Computed values

* tetragonal Sr₂SF₂ [I4/mmm]: SevenNet-l3i5+D3(BJ) (machine-learned potential) G_Hill 21.18 GPa, VRH Young's modulus 56.70 GPa, elastic modulus C11 118.2 GPa, elastic modulus C12 24.03 GPa, elastic modulus C13 29.76 GPa, elastic modulus C33 123.0 GPa
* hexagonal La₂Ni₃Sn [P6̄m2]: DFT (PBEsol) ΔHf -0.4 eV/atom
* orthorhombic La₂Ag₂Al [Immm], on the lattice of Ca2Ag2Al: BEEF-vdW density of states N(E) averaged over approximately EF ± 0.2 eV 1.033 states/eV per atom
* Ca2AuN [R3m]: r2SCAN meta-GGA hole effective mass mh* harmonically averaged over directions 3.195 m_0
* monoclinic ordered Rb₀.₅Na₀.₅O₃ [C2/m]: MACE-MPA-0 (machine-learned potential) (remark: doubtful: it relaxed to a cell whose proportions differ from the given one's by over 8%) cell volume per atom 17 Å3/atom
* thortveitite-type In₂Si₂O₇, -2.4% uniaxial strain along [010], other dimensions held: GW (G0W0 from r²SCAN) computed lowest direct band-gap energy E_dir 5.606 eV
* CuBC4N4 [P-43m], -2.4% biaxial strain in the (111) plane: r2SCAN meta-GGA computed electronic band gap 3.4 eV
* trigonal ordered WS₀.₇₅Se₁.₂₅ [P3m1], -1.2% biaxial strain in the (0001) plane: GFN1-xTB (tight binding) (remark: doubtful: it relaxed to a cell whose proportions differ from the given one's by over 8%; without LO-TO splitting) highest-frequency Γ mode without LO–TO splitting 423 cm-1
* tetragonal KNaOsO₄ [I4̄]: DFT (PBEsol) elastic modulus C33 25.91 GPa, elastic modulus C44 4.71 GPa, ν (Hill average) 0.336, longitudinal sound velocity vl (polycrystalline) 2.614 km/s, S-wave velocity of the polycrystalline material 1.300 km/s, Debye temperature from elastic constants 161.6 K
* tetragonal Mg₂SnSiP₄ [I4̄]: DFT-LDA ΔHf -0.4 eV/atom
* rhombohedral ordered GaP₀.₂As₀.₈ [R3m]: r2SCAN meta-GGA (remark: without LO-TO splitting) highest-frequency Γ mode without LO–TO splitting 365 cm-1
* triclinic PdPtTe₂O₆ [P1̄]: revM06 computed electronic band gap 4.2 eV
* ZnGeN2 [I-42d], -0.5% biaxial strain in the (001) plane: N12 total energy per atom referenced to zero strain 0.474 meV/atom, half-trace of the in-plane stress tensor (compression negative) -1.215 GPa
* NaLiTeO4 [I-4], +2.4% uniaxial strain along [110], other dimensions held: DFT (PBEsol) total energy per atom referenced to zero strain 1.295 meV/atom, longitudinal stress in uniaxial tension (+) or compression (−) 1.044 GPa
* tetragonal RbNaCdSe₂ [I4̄m2], on the lattice of RbNaCdS2: DFT (PBEsol) computed electronic band gap 1.1 eV
* orthorhombic RhPdAg₄ [Pmmm]: DFT (PBEsol) ΔHf 0.1 eV/atom
* tetragonal Ag₂HgSnSe₄ [I4̄2m]: SevenNet-l3i5 (machine-learned potential) (remark: without LO-TO splitting) highest-frequency Γ mode without LO–TO splitting 202 cm-1
* orthorhombic ZnAs [Pbca], -0.8% uniaxial strain along [010]: HSE06 hybrid DFT computed lowest direct band-gap energy E_dir 1.468 eV
* orthorhombic HfTaSi [Ima2], on the lattice of HfZrSi: PET-OMat-S (machine-learned potential) lowest q = 0 optical phonon frequency ν_opt (minus sign if imaginary) 83.70 cm-1
* rhombohedral Hg₇SeTe₆ [R3m]: PET-OMAD-S (machine-learned potential) lowest q = 0 optical phonon frequency ν_opt (minus sign if imaginary) 10.00 cm-1
* TaAs [I41md]: DFT (PBEsol) (remark: without LO-TO splitting) highest-frequency Γ mode without LO–TO splitting 258 cm-1 [observed: highest zone-centre phonon = 261 cm⁻¹ (at room temperature, by polarised Raman scattering, on a single crystal)]
* rhombohedral InTaF₆ [R3̄]: r2SCAN meta-GGA (remark: doubtful) hole effective mass mh* harmonically averaged over directions 1.207 m_0
* tetragonal Tl₃BiS₄ [I4/mmm]: DFT (PBEsol) bulk elastic modulus 54 GPa
* monoclinic WMoSiGe₃ [Cm], -0.5% uniaxial strain along [100]: DFT (PBEsol) density of states N(E) averaged over approximately EF ± 0.2 eV 0.193 states/eV per atom, total energy per atom referenced to zero strain 0.417 meV/atom, longitudinal stress in uniaxial tension (+) or compression (−) -1.955 GPa